At the hybrid DFT (HSE06) level, the (11-20) surface of In2AlAs2Sb (P3m1) (6.5 Å film) shows a theoretical Eg of 0.8 eV.
According to DFT (PBEsol), Lu (P63/mmc) has a unit-cell parameter a of 3.449 Å, a lattice constant c of 5.358 Å, a crystallographic density Dx of 10.53 g/cm3, a mean nearest-neighbour distance of 3.338 Å and a shortest interatomic distance of 3.338 Å. When Lu (P63/mmc) is measured, a = 3.51 Å (hexagonal) and the density is 9.84 g/cm³ (α, hcp, 293 K).
According to DFT (PBEsol), Sb on the As site in GaMoAs (No. 42) (11.1% Sb doping, +0.8% biaxial strain in the (110) plane) has a unit-cell parameter a of 4.663 Å, a cell parameter along the b axis of 4.675 Å, a lattice constant c of 8.398 Å, an average distance from the dopant site to its 14 nearest neighbors of 2.925 Å and a relative change in volume per atom of 0.763 %.
According to PBEsol+D3(BJ), Bi2Sb2Se3TeS2 (Pm) (remark: doubtful: it includes the strain energy of another functional's geometry) has an energy of mixing ΔE_mix (reference states: Bi2Sb2Se3Te3 and Bi2Sb2Se3S3, both in space group Pm) of -0.170 meV per atom.
At the DFT (r2SCAN) level, a (110) surface slab of iron mononitride (≈9 Å thick, Fe → Mn substitution at the outermost Fe sites) shows a vacuum work function of 5.3 eV.
According to WC, ordered Ta0.75Nb0.25P (No. 5) (remark: doubtful: it includes the strain energy of another functional's geometry) has an energy of mixing ΔE_mix (reference states: NbP and TaP, both in space group I41md) of -0.450 meV per atom.
According to CHGNet 0.3.0 (machine-learned potential), a (11-20) slab of Zn2Ca2S3Se (No. 156) (4.2-Å-thick slab) has an E_surf of 0.2 J/m^2.
At the DFT (PBE) level, the (010) surface of HfSnO4 (Cmmm) (13.6 Å film) (remark: doubtful: it includes the strain energy of another functional's geometry) shows an E_surf of 1.1 J/m^2.
At the HSE06@PBE level, the (101) surface of Bi2O2Se (I4/mmm) (3.7 Å film) shows an ionisation energy of 5.7 eV. Experimentally, Bi2O2Se (I4/mmm) has an ionisation energy of 5.1 eV (n-type, valence band level).
According to PBE+D3(BJ), a 2D slab of 3R-MoSSe (1 monolayer) (remark: doubtful) has an ionisation energy of 6.0 eV.
At the DFT (r2SCAN) level, HgMg5S4Se2 (Cm) shows an electron effective mass m* of 0.26 m_e.
At the DFT (PBE) level, ordered Si0.25Ge0.75O2 (No. 5) shows a mean atomic volume of 16 Å^3/atom.
At the PET-OMat-S (machine-learned potential) level, Cd substituting for Ga (site 4 of 4) in Ga4AlAs5 (R3m) (1 in 16) shows a substitutional energy of 0.9 eV.
According to DFT-LDA, a (11-20) slab of Ge2SiC (No. 156) (8.8-Å-thick slab) (remark: doubtful: the gap is so narrow that the bands may be crossed or inverted) has a theoretical Eg of 0.1 eV.
According to revPBE, a (010) slab of FeB-type NiY (6.1-Å-thick slab) has a vacuum work function of 3.4 eV.
According to PBE+rVV10L, Sn4LiNaAs4 (No. 10) (remark: doubtful: it includes the strain energy of another functional's geometry) has a ΔHf of -0.3 eV/atom.
At the rVV10 level, W4SeTe7 (Pm) shows a ΔHf of 0.0 eV/atom.
At the DFT (PBE) level, a (110) slab of alpha-tin monosulfide (7.6-Å-thick slab) shows a mean nearest-neighbour distance of 2.592 Å, a film thickness t from the outermost nuclear positions of 6.457 Å and a shortest interatomic distance of 2.544 Å.
At the DFT (PBEsol) level, a (11-20) slab of ordered Cd0.5Mg0.5Te (No. 156) (7.0-Å-thick slab) (remark: doubtful: it includes the strain energy of another functional's geometry) shows an E_surf of 0.3 J/m^2.
According to DFT (PBEsol), lutetium tantalate (No. 65) has a mean atomic volume of 13 Å^3/atom. When LuTaO4 (P2/c) is measured, the volume is 11.92 Å³/atom (diffraction).
According to DFT (PBEsol), a neutral Ni vacancy in YNi2B2C (I4/mmm) (30-atom cell) has an avg. 1NN radial relaxation around the defect (+ outward, − inward) of 0.051 Å and a maximum host-atom displacement Δr_max of 0.097 Å.
At the DFT (PBE) level, hafnium silicate (No. 65) shows a mean atomic volume of 10 Å^3/atom. Experimentally, HfSiO4 (I41/amd) has a volume of 10.73 Å³/atom (diffraction).
At the DFT (PBEsol) level, alpha-gallium nitride shows a theoretical Eg^dir of 1.677 eV. Experimentally, GaN (P63mc) has a band gap of 3.4 eV (wurtzite, at Γ).
At the PBE+D3(BJ) level, a 2D slab of ZnSn2O3 (No. 11) (1 monolayer) shows an ionisation energy of 5.2 eV.
According to WC, a (001) slab of SnMnCu2 (No. 63) (8.6-Å-thick slab) (remark: doubtful) has a DOS spin polarization near EF of -14.92 %.
At the DFT (PBEsol) level, Al2Ga2SiO8 (No. 12) shows an aggregate shear-wave velocity VS of 4.726 km/s and a Debye temperature derived from elastic moduli of 727.9 K.
According to PET-MAD-S 1.6+D3(BJ) (machine-learned potential), BiSb3Se2Te4 (No. 8) has a mean atomic volume of 31 Å^3/atom.
According to rigid-ion Morse (force field), the (010) surface of GeZrO4 (Cmmm) (13.4 Å film) has an E_surf of 2.1 J/m^2.
According to DFT (PBE), the (001) surface of Mg3Ru2 (P4132) (5.2 Å film) has a vacuum work function of 3.9 eV.
According to rev-vdW-DF2, a 2D slab of O1-cobalt dioxide (No. 164) (1 monolayer) has an electronic density of states near the Fermi level (within about 0.2 eV) of 0.758 states/eV per atom, a DOS spin polarization near EF of -74.78 % and a largest single-site spin moment (m_max) of 0.754 μ_B.
At the DFT (PBE) level, a (100) slab of tetragonal perovskite strontium hafnate (11.6-Å-thick slab) shows an ionisation energy of 5.9 eV.
At the revPBE level, a (100) slab of zirconia (No. 12) (6.3-Å-thick slab) shows an ionisation energy of 7.4 eV.